First-principles data

According to DFT-r2SCAN, a neutral F interstitial in YNbO4 (P2/c) (24-atom cell) has a calculated widest gap near the Fermi level of 3.810 eV and a calculated gap between filled and empty levels of 0.000 eV. As measured, YNbO4 (C2/c) has an optical gap of 4.4 eV (at an unstated temperature, from Tauc plots of transmittance, on a single crystal).
According to DFT-HSE06, P(C) in 2H-silicon carbide (site fraction 1/24) has a calculated widest gap near the Fermi level of 2.891 eV and a calculated gap between filled and empty levels of 0.000 eV. In the lab, undoped SiC (2H, P63mc) shows a band gap of 3.2 eV.
According to PBE+D3, Se(Cl) in cesium silver indium chloride double perovskite (Se doping level: 16.7%) has a calculated widest gap near the Fermi level of 0.245 eV and a calculated gap between filled and empty levels of 0.000 eV.
At the DFT (LDA) level, ScGa2AlO6 (Cm) shows a calculated widest gap near the Fermi level of 2.654 eV and a calculated gap between filled and empty levels of 2.654 eV.
At the HSE03 level, V(Sc) (q = 0) (site 1 of 2) in GaInSc2O6 (R3) (40-atom supercell) shows a calculated widest gap near the Fermi level of 3.762 eV, a calculated gap between filled and empty levels of 0.445 eV, a net spin moment of the cell of 3 μB and a largest spin moment on one atom of 0.618 μB.
According to HSE06@PBE, a two-dimensional crystal of MoSSe has a calculated widest gap near the Fermi level of 2.060 eV and a calculated gap between filled and empty levels of 2.060 eV.
At the HSE06+D4 level, Zn2Mg3O5 (R-3m) shows a calculated widest gap near the Fermi level of 4.438 eV and a calculated gap between filled and empty levels of 4.438 eV.
At the DFT-PBE level, V(Tl) (q = 0) in thallium hexafluorosilicate (Fm-3m) (36-atom supercell) shows a calculated widest gap near the Fermi level of 4.729 eV and a calculated gap between filled and empty levels of 0.000 eV.
According to HSEsol, Ti(In) in chalcopyrite copper indium diselenide (I-42d) (Ti doping level: 25%) has a calculated widest gap near the Fermi level of 0.719 eV, a calculated gap between filled and empty levels of 0.719 eV, a net spin moment of the cell of 1 μB and a largest spin moment on one atom of 0.802 μB. Measurements on undoped CuInSe2 (chalcopyrite, I-42d) find a band gap of 1.02 eV (approximate).
At the DFT-HSE06 level, Cu(Zn) in ZnMgSe2 (P63mc) (Cu doping level: 25%) (remark: doubtful: the moment doesn't fit the electron count, so bands are partly filled on this k-mesh) shows a calculated widest gap near the Fermi level of 1.253 eV, a calculated gap between filled and empty levels of 0.000 eV, a net spin moment of the cell of 0.750 μB and a largest spin moment on one atom of 0.236 μB.
According to PBE0, Ag(Ca) in calcium indate (I41/amd) (site fraction 1/4) has a calculated widest gap near the Fermi level of 1.956 eV, a calculated gap between filled and empty levels of 0.000 eV, a net spin moment of the cell of 1 μB and a largest spin moment on one atom of 0.331 μB. In the lab, undoped CaIn2O4 (orthorhombic, Pnma) shows a band gap of 3.88 eV (powder, diffuse reflectance).
According to DFT-HSE06, V(As) (q = 0) (site 2 of 2) in Al4PAs3 (Amm2) (32-atom supercell) has a calculated widest gap near the Fermi level of 0.933 eV, a calculated gap between filled and empty levels of 0.238 eV, a net spin moment of the cell of 1 μB and a largest spin moment on one atom of 0.073 μB.
According to DFT-PBE, C(N) (site 4 of 8) in Al5Ga3N8 (Cm) (C doping level: 12.5%) has a calculated widest gap near the Fermi level of 2.162 eV and a calculated gap between filled and empty levels of 0.000 eV.
According to DFT-PBE, ZnMgO2 (P3m1) has a calculated widest gap near the Fermi level of 1.717 eV and a calculated gap between filled and empty levels of 1.717 eV. Experiment gives ZnMgO2 (alloy, P63mc) a band gap of 4.5 eV (film).
At the DFT-HSE06 level, sodium orthovanadate (I-42m) (biaxially strained by +2.4% in the (001) plane) shows a calculated widest gap near the Fermi level of 5.478 eV and a calculated gap between filled and empty levels of 5.478 eV.
According to HSE03, N(O) (site 2 of 2) in SnZnSc2O6 (R3) (N doping level: 8.33%) (remark: doubtful) has a calculated widest gap near the Fermi level of 2.093 eV.